Crystal  Space group  Case  Method  Computed smallest direct gap [eV]  measured
NbSBr2  C2, #5  -  PBE0  2.507  -
Cu2SrO2  I41/amd, #141  +0.5% (110) biaxial strain  GW (G₀W₀@r2SCAN)  2.730  unstrained Cu2SrO2 (I41/amd): band gap 3.3 eV